DFT results

With r2SCAN+rVV10, we obtain for C4H8CdO6 (P21/c) an atomic volume of 9.5 Å^3/atom. Measurements on C4H8CdO6 (P21/c) find a volume of 9.97 Å³/atom (293 K, diffraction). Calculations on La2RuGe (P21/m) with r2SCAN meta-GGA yield an atomic volume of 25.6 Å^3/atom. With r2SCAN meta-GGA, we obtain for Y13Co2 (P-1) an atomic volume of 30.6 Å^3/atom. Calculations on Zn5Ga12Al2 (C2/m) with r2SCAN meta-GGA yield an atomic volume of 18.3 Å^3/atom.